Computed values

Ca2O8SnTi2 (C2/m); LC-ωPBE; calculated E_g: 10.4 eV
C8H6F3NO (P-1), at 4.5 GPa; GW (G0W0 from HSE06); calculated E_g: 5.7 eV
Al6NbZr (Amm2), on the lattice of ZrNbZn6; HSE06; calculated E_g: 0.0 eV
Be4HgS3Se2 (Imm2); SCAN; calculated E_g: 2.2 eV
CuPt-ordered InAs0.5Sb0.5, at 2 GPa; PBEsol; calculated E_g: 0.0 eV; vs expt.: InAs0.5Sb0.5 (alloy, zinc blende, F-43m): band gap = 0.11 eV (film, 5 K, magneto-infrared transmission)
hexagonal NTa2 (P-31m), -0.75% biaxial strain in the (0001) plane; rSCAN; calculated E_g: 0.0 eV; vs expt.: unstrained NTa2 (hexagonal, P63/mmc): band gap = 0 eV (metallic, no gap)
BaLiBi (P63/mmc), +1.8% shear strain between [0001] and [1-100]; sX-LDA; calculated E_g: 0.7 eV
AuCoNa2O4 (Pm), at 2 GPa; DD-r2SCANH; calculated E_g: 3.9 eV
Br2CsCuI (I4/mmm), on the lattice of CsAgBr2I; HSE06; calculated E_g: 0.7 eV
ErZrBi (P4/nmm); r2SCAN+SOC; calculated E_g: 0.0 eV
BeCo2Si (P4/mmm); r2SCAN+rVV10; calculated E_g: 0.0 eV
Pd3Si5Zr (Imm2); r2SCAN; calculated E_g: 0.0 eV
ordered NbGa0.5Al1.5 (R-3m); r2SCAN; calculated E_g: 0.0 eV
PbSiGe2 (Pmm2), +1.5% biaxial strain in the (001) plane; rMS-RPBEl; calculated E_g: 0.0 eV
F6FeRb (R-3m), spins up-up-down; PBEsol (remark: doubtful); calculated E_g: 1.6 eV
1T-TiS2 (P-3m1), -1% uniaxial strain along [0001]; HSE06+D3(BJ); calculated E_g: 0.6 eV; vs expt.: TiS2 (P-3m1): band gap = 0.3 eV (give or take 0.1, an indirect gap, at an unstated temperature, by angle-resolved photoemission, on a nearly stoichiometric sample)
As3La6P2Sb (Cm), on the lattice of Y6P2SbAs3; r2SCAN; calculated E_g: 0.0 eV
AlB2LuO6 (R-3), +2.4% biaxial strain in the (0001) plane; HSE06; calculated E_g: 7.6 eV
AgCdGaSeTe2 (Cc), +1.5% biaxial strain in the (100) plane; HSE06; calculated E_g: 0.9 eV
D019 Ir3W (P6_3/mmc), +2.25% shear strain between [11-20] and [1-100]; mBEEF; calculated E_g: 0.0 eV
Ag2La4Ru (C2/m), at 6 GPa; r2SCAN; calculated E_g: 0.0 eV
PZnZr3 (Cmcm), on the lattice of Zr3SiP; HSEsol; calculated E_g: 0.0 eV
zinc-blende ZnS (F-43m); TPSS; calculated E_g: 2.3 eV; vs expt.: band gap = 3.67 eV (sphalerite)
SSe5Sn5Te4 (P3m1), +2% biaxial strain in the (0001) plane; MN15-L; calculated E_g: 0.0 eV